Calculated properties

We ran DFT (LDA) on trigonal Te [P3121] and found that its volume is 32.1 A^3/atom. In experiments on it, the volume is 33.94 Å³/atom (diffraction).